ordered In0.5Ga0.5AlO3 (space group Cm, No. 8) by MACE-MPA-0 (machine-learned potential) → cell volume per atom 11 Å3/atom
SrCu2Ga (space group R-3m), +1% uniaxial strain along [0001] by PBEsol → density of states within about 0.2 eV of the Fermi energy 0.478 states/eV per atom, avg. Fermi velocity v$_F$ 6.265 10⁵ m/s, energy difference ΔE with respect to the unstrained lattice 0.501 meV per atom, uniaxial stress (tension positive) 0.890 GPa
CoNi$_2$RuSi$_4$ (space group Pm, #6), at 6 GPa by PBEsol → density of states within about 0.2 eV of the Fermi energy 0.381 states/eV per atom, spin polarization near E$_F$ -28.23 %, maximum local spin moment 0.238 μB
TiS$_2$ (space group P$\bar{3}$m1, #164), +2.4% uniaxial strain along [1-100] by LDA → lowest q = 0 optical phonon frequency ν$_{opt}$ (minus sign if imaginary) 186.6 1/cm
Ta$_2$NbWMo$_2$ (space group Cmm2, #35), -1% biaxial strain in the (100) plane by r2SCAN → longest Nb–neighbour distance in the first coordination sphere 2.807 Å, strain perpendicular to the (100) plane 0.947 %
TaZr$_2$MoB$_8$ (space group Pmmm, #47) by WC → density of states within about 0.4 eV of the Fermi energy 0.282 states/eV per atom
GaAlSb2 (space group R3m) by GW (G₀W₀@PBE) → calculated smallest direct gap 0.658 eV
polar orthorhombic ZrO$_2$ by PBE → cell volume per atom 12 Å3/atom [lab value: volume 11.28 Å³/atom (diffraction)]
Ga2AlBN4 (space group Pmm2) by r²SCAN+D4 → average electron effective mass 0.30 m_e
Al$_3$B$_5$Si (space group Amm2, #38) by RPBE (remark: doubtful: it includes the strain energy of another functional's geometry) → enthalpy of formation 0.2 eV atom⁻¹
Li2TaAsO6 (space group R3) by PW91 → m$_h$* (harmonic average over directions) 2.432 m_e
ZrW$_2$TiSi$_4$ (space group Pm, #6), -0.75% biaxial strain in the (001) plane by MACE-MPA-0 (machine-learned potential) (remark: doubtful: it relaxed to a cell whose proportions differ from the given one's by over 8%) → energy difference ΔE with respect to the unstrained lattice 0.951 meV per atom, mean in-plane normal stress in the tension-positive convention -1.332 GPa
BeCu2 (space group Fd-3m) by PBEsol → lowest q = 0 optical phonon frequency ν$_{opt}$ (minus sign if imaginary) -132.6 1/cm
DyMn6Sn4Ge2 (space group P6/mmm) by PBE → unit-cell edge length a 5.344 Å, lattice parameter c 8.714 Å
Zr$_2$TiSiO$_8$ (space group Cmmm, #65) by r2SCAN → lowest q = 0 optical phonon frequency ν$_{opt}$ (minus sign if imaginary) -151.9 1/cm
wurtzite GaN (space group P6$_3$mc, #186), -0.5% uniaxial strain along [0001] by PBEsol (remark: doubtful) → strain averaged over the two transverse directions 0.099 %
marcasite-type RuSb$_2$, -1% biaxial strain in the (001) plane by B3LYP → calculated band gap 1.0 eV [lab value: unstrained RuSb2 (Pnnm): band gap 0.3 eV (powder, 300 K, thermal activation of conductivity)]
In$_2$AlP$_2$As (space group P3m1, #156) by PBE+D4 (remark: without LO-TO splitting) → top zone-centre optical mode 428 1/cm
chalcopyrite AgAlSe$_2$ (space group I$\bar{4}$2d, #122), on the lattice of AgGaSe2 by LDA (remark: without LO-TO splitting) → top zone-centre optical mode 359 1/cm
SiGe (space group P$\bar{6}$m2, #187) by r2SCAN → calculated band gap 0.3 eV [lab value: Si0.5Ge0.5 (alloy, amorphous): optical gap 1.43 eV (film, hydrogenated a-Si,Ge:H, about 50 at.% Ge, magnetron sputtered, Tauc plot)]
rhombohedral LaAlO$_3$, +2% biaxial strain in the (0001) plane, other dimensions held by PBE → energy difference ΔE with respect to the unstrained lattice 11.81 meV per atom, mean in-plane normal stress in the tension-positive convention 8.190 GPa
In2AlN2Sb (space group Imm2) by AM05 (remark: without LO-TO splitting) → top zone-centre optical mode 669 1/cm
Zr2NbN3 (space group P-3m1) by PBE → density of states within about 0.2 eV of the Fermi energy 0.359 states/eV per atom
TiSiC$_2$ (space group P6$_3$mc, #186), +3% biaxial strain in the (0001) plane, other dimensions held by PBEsol → average electron effective mass 0.42 m_e
VMo$_3$N$_4$ (space group P$\bar{3}$m1, #164) by PET-OMat-S (machine-learned potential) → bulk modulus B$_0$ 349 GPa
PbTiO$_3$ (space group Amm2, #38) by r²SCAN+rVV10 (remark: doubtful: it includes the strain energy of another functional's geometry) → enthalpy of formation -2.6 eV atom⁻¹ [lab value: PbTiO3 (tetragonal, P4mm): formation enthalpy -1145.2 kJ/mol (298 K)]
CdCrBO$_4$ (space group Ccc2, #37) by PBE+U → unit-cell edge length a 8.386 Å, unit-cell parameter b 15.73 Å, lattice parameter c 5.762 Å
WNbTe4 (space group Pmn21, orthorhombic), ε_biax = +2.4% in the (100) plane by PBE → density of states within about 0.4 eV of the Fermi energy 0.391 states/eV per atom
YPdGe (space group F$\bar{4}$3m, #216) by r2SCAN → bulk modulus B$_0$ 96 GPa
HfSnS$_4$ (space group Cmmm, #65), +1.5% biaxial strain in the (001) plane, other dimensions held by MACE-MPA-0 (machine-learned potential) → energy difference ΔE with respect to the unstrained lattice 4.347 meV per atom, mean in-plane normal stress in the tension-positive convention 1.919 GPa
L12 FePt$_3$ (space group Pm$\bar{3}$m, #221) by SevenNet-0 (machine-learned potential) (remark: not the ground state) → lowest q = 0 optical phonon frequency ν$_{opt}$ (minus sign if imaginary) 72.10 1/cm
NdOCl (space group Cmme, #67), +2% uniaxial strain along [100] by PBE → cell volume per atom 19 Å3/atom [lab value: unstrained NdOCl (P4/nmm): volume 18.25 Å³/atom (diffraction)]